Simulation summary

## bcc Fe (Im-3m)
r²SCAN results
N(E) within ~0.2 eV of E_F: 0.737 states/eV per atom
average Fermi velocity: 4.465 10⁵ m/s
DOS spin polarization near E_F: -66.54 %
G_VRH: 66.54 GPa
VRH Young's modulus: 176.0 GPa
stiffness matrix element C11: 215.7 GPa
experimental value: shear modulus 82 GPa (polycrystal, electrolytic), Young's modulus 207 GPa (α, bcc, 298 K), C11 233.1 GPa (single crystal, 300 K)

## GaIn4As5 (Cm)
r²SCAN results
density: 5.502 g cm⁻³
mean nearest-neighbour (NN) spacing: 2.570 Å
unit-cell edge length a: 14.11 Å
b: 4.256 Å
c: 10.43 Å
∠(a, c) of the conventional cell: 119.4 degrees

## Ba2TiSnO6 (Fm-3m)
PBE results
static dielectric constant κ: 37

## WC-type NbN (P-6m2), +2% uniaxial strain along [1-100]
r²SCAN results
mean atomic volume: 11 Å^3/atom
experimental value: unstrained NbN (P-6m2): volume 10.44 Å³/atom (diffraction)

## LiCa3MgB3N6 (R-3m), +1.2% equibiaxial strain in (0001)
SevenNet-l3i5+D3(BJ) (machine-learned potential) results
E_strained − E_unstrained: 1.977 meV atom⁻¹
mean biaxial stress (tension positive): 2.206 GPa

## AuAsO2 (P4mm)
WC results
average Fermi velocity: 2.882 10⁵ m/s

## ScTlS2 (P63/mmc)
PBE results
mean atomic volume: 24 Å^3/atom

## RuNiAl4 (I4/mmm), -1.5% equibiaxial strain in (001)
WC results
N(E) within ~0.2 eV of E_F: 0.456 states/eV per atom

## Ba3Zr2S7 (I4/mmm)
PBE results
harmonic average of the effective mass of holes over crystal directions: 0.818 m0

## ordered In0.5Ga0.5P0.625As0.375 (Cm)
MS2 results
electron band mass: 0.06 m0

## fluorite-type NiSi2, under uniaxial strain of +2% in the [111] direction
GFN1-xTB (tight binding) results
E_strained − E_unstrained: 0.120 meV atom⁻¹
tension-positive uniaxial stress: 0.344 GPa

## GeSi3C (R3m), +3.6% equibiaxial strain in (0001)
PBE results
unit-cell edge length a: 3.737 Å
c: 44.61 Å
density: 3.119 g cm⁻³
mean nearest-neighbour (NN) spacing: 2.164 Å
minimum distance from Si to its nearest neighbors: 1.910 Å
maximum first-shell bond length around silicon: 2.432 Å